First-principles data

* NaAuS2 (space group Fdd2), on the lattice of NaBiS2: DFT-PBE DOS within ~0.2 eV of EF 0.362 states/eV per atom
* Pb3S2Se (space group P3m1, #156): DFT-PBE volume 36.6 Å^3/atom
* sulvanite-type copper niobium sulfide, [001] axis strained uniaxially by +2%: DFT (LDA) orientationally averaged effective hole mass (harmonic average) 0.743 m0, strain energy 2.504 meV/atom, uniaxial stress (tension positive) 2.048 GPa
* InCo3O6 (space group R3, #146): DFT (LDA) (remark: doubtful) CBM effective mass 4.60 m0
* V2NbTaN4 (space group Pmm2, #25), +2% biaxial strain parallel to (001): DFT (r2SCAN) DOS within ~0.2 eV of EF 0.079 states/eV per atom
* AgK2I3 (space group P-3m1, #164): DFT-PBEsol volume 36.4 Å^3/atom [experiment: AgK2I3 (Pnma): volume 38.52 Å³/atom (diffraction)]
* face-centered cubic palladium: vdW-DF2 c44 45.06 GPa, Poisson's ratio (Hill) 0.397, polycrystalline longitudinal sound velocity 3.775 km s⁻¹, aggregate shear-wave velocity VS 1.559 km s⁻¹, Debye temperature (elastic) 203.9 K [experiment: C44 71.73 GPa (cubic, single crystal, 300 K), Poisson's ratio 0.39 (fcc), longitudinal speed of sound 4540 m/s (fcc, 293 K), transverse speed of sound 1900 m/s (fcc), Debye temperature 273 K]
* ordered SnS1.5Se0.5 (space group P3m1, #156): PBE+D3(BJ) ρ 4.901 g/cm³, mean distance to the closest neighbouring atom 2.612 Å, lattice constant a 3.712 Å, c lattice constant 11.72 Å, mean Sn-site bond distance (CN = 6) 2.620 Å
* rock-salt HfN (space group Fm-3m): DFT-PBE DOS within ~0.2 eV of EF 0.316 states/eV per atom, mean Fermi speed 10.57 10⁵ m/s, arithmetic mean of the Voigt and Reuss shear moduli 156.7 GPa, polycrystalline Young's modulus (Hill) 394.4 GPa, c11 592.6 GPa, c12 111.7 GPa [experiment: shear modulus 174 GPa (rock salt), Young's modulus 420 GPa (ceramic, 298 K, stoichiometric, porosity unknown), C11 679 GPa (295 K, neutron scattering), C12 119 GPa (rock salt)]
* PbCsClI2 (space group Pmmm, #47): PET-OMat-S (machine-learned potential) (remark: without LO-TO splitting) ω_max(Γ) 89 1/cm
* silver gallium sulfide (AgGaS2) (space group P-6m2, #187): r2SCAN+D3(BJ) calculated band gap 0.00 eV [experiment: AgGaS2 (phase not stated): band gap 2.7 eV (direct)]
* Al2InScO6 (space group P-3m1, #164): DFT-PBE lattice constant a 3.269 Å, c lattice constant 11.82 Å, ρ 4.703 g/cm³, mean distance to the closest neighbouring atom 1.942 Å
* ZnMgSi2N4 (space group Pc, #7), [010] axis strained uniaxially by +2.4%: TPSS orientationally averaged effective hole mass (harmonic average) 1.134 m0
* SnHf2SiO8 (space group Imm2, #44): MACE-MPA-0 (machine-learned potential) arithmetic mean of the Voigt and Reuss shear moduli 96.44 GPa, polycrystalline Young's modulus (Hill) 248.4 GPa, Poisson's ratio (Hill) 0.288, polycrystalline longitudinal sound velocity 6.524 km s⁻¹, aggregate shear-wave velocity VS 3.560 km s⁻¹, Debye temperature (elastic) 523.9 K
* Al4InScN6 (space group Cm, #8), -1.5% biaxial strain parallel to (001): DFT-PBE strain energy 6.206 meV/atom, average in-plane stress (tensile positive) -5.543 GPa
* Ni3Pd (space group Cmmm, #65), [001] axis strained uniaxially by +1%: MACE-MPA-0 (machine-learned potential) strain energy 0.799 meV/atom, uniaxial stress (tension positive) 2.053 GPa
* AlSc5N6 (space group C2/m, #12): DFT-PBE (remark: doubtful: the gap is so narrow that the bands may be inverted) orientationally averaged effective hole mass (harmonic average) 0.337 m0
* NaSbSeTe (space group R3m, #160): DFT-PBEsol enthalpy of formation -0.57 eV/atom
* ZnCaO2 (space group P3m1, #156), -1.5% biaxial strain parallel to (11-20): hybrid DFT (HSE06) calculated band gap 3.28 eV
* AlAuS2 (space group P-3m1, #164): DFT-PBEsol volume 17.0 Å^3/atom
* ZrTaC2 (space group R-3m): DFT-PBEsol (remark: without LO-TO splitting) ω_max(Γ) 696 1/cm
* ordered Hf0.25Zr0.75C (space group C2/m, #12), +3% biaxial strain parallel to (010): SevenNet-l3i5 (machine-learned potential) strain energy 32.57 meV/atom, average in-plane stress (tensile positive) 12.78 GPa
* SnTa (space group P63/mmc, #194): DFT-PBEsol DOS within ~0.2 eV of EF 1.128 states/eV per atom, mean Fermi speed 3.003 10⁵ m/s
* zinc-blende CdTe (space group F-43m), +1% biaxial strain in the (111) plane: PET-MAD-S 1.6+D3(BJ) (machine-learned potential) strain energy 1.323 meV/atom, average in-plane stress (tensile positive) 0.613 GPa
* In4AlGa3P6As2 (space group Pm), -0.8% biaxial strain in the (001) plane: GFN1-xTB (tight binding) volume 24.0 Å^3/atom
* NbRbN2 (space group R-3m, #166): PW91 CBM effective mass 0.48 m0
* ordered InCl0.75Br0.25 (space group P4/mmm, #123), at p = 4.5 GPa: DFT-PBEsol volume 23.8 Å^3/atom
* NbTa5C2N4 (space group Cm, #8), +3% uniaxial deformation along [001], cell otherwise fixed: DFT-PBE calculated band gap 0.00 eV
* SnPbS3 (space group R3m, #160), +1.6% biaxial strain parallel to (0001): DFT-PBE calculated band gap 0.00 eV [experiment: unstrained SnPbS3 (orthorhombic, Pnma): band gap 1.05 eV]
* ordered PbSe0.5Te0.5 (space group C2/m, #12), R-3m configuration: PBE0 (remark: doubtful: it includes the strain energy of another functional's geometry) relative energy vs. C2/m ordering -10.82 meV/atom
* ordered Cd0.5Zn0.5S (space group P63mc, #186), +2% biaxial strain parallel to (10-10): DFT (LDA) orientationally averaged effective hole mass (harmonic average) 0.377 m0, strain energy 5.867 meV/atom, average in-plane stress (tensile positive) 2.190 GPa
* Zn5Se4Te (space group I-4m2): DFT (r2SCAN) enthalpy of formation -0.78 eV/atom